DFT results

RuNiSi4 (No. 166) by SevenNet-l3i5 (machine-learned potential) => cell volume per atom 14.3 Å³/atom
WRu11 (No. 155) by GFN1-xTB (tight binding) => cell volume per atom 14.3 Å³/atom
NiCdInZn (P4mm) by MACE-MPA-0 (machine-learned potential) => cell volume per atom 17.3 Å³/atom
PbSn4S5 (No. 139) by optB86b-vdW => cell volume per atom 24.7 Å³/atom
lithium oxide (No. 224) by vdW-DF-cx => cell volume per atom 12.7 Å³/atom [measured: Li2O (Fm-3m): volume 8.19 Å³/atom (diffraction)]
CdSnO2 (No. 129) by PBEsol => cell volume per atom 19.6 Å³/atom
Ba2ZrPbO6 (No. 123) by SevenNet-l3i5+D3(BJ) (machine-learned potential) => cell volume per atom 15.6 Å³/atom
WMoS4 (No. 160), under biaxial strain of +0.75% in the (0001) plane by PET-OMat-S+D3(BJ) (machine-learned potential) => cell volume per atom 17.7 Å³/atom
Hf3TiCN3 (No. 99) by MACE-MPA-0 (machine-learned potential) => cell volume per atom 11.4 Å³/atom
Pb2ZrTiO6 (Fm-3m), at 7.5 GPa by r2SCAN => cell volume per atom 12.8 Å³/atom
ZnSiPBi (R3m) by PBE => cell volume per atom 25.2 Å³/atom
AuCu2Sn3 (No. 164) by PET-OMat-S (machine-learned potential) => cell volume per atom 20.8 Å³/atom
CaCuO2 (No. 63) by PBE => cell volume per atom 13.2 Å³/atom
β-lithium aluminide, under biaxial strain of -1% in the (111) plane by MACE-MPA-0 (machine-learned potential) => cell volume per atom 15.7 Å³/atom
DyNbS4 (No. 119), P = 2 GPa by PBEsol => cell volume per atom 22.4 Å³/atom
TiTaNbC3 (No. 156) by r2SCAN => cell volume per atom 10.9 Å³/atom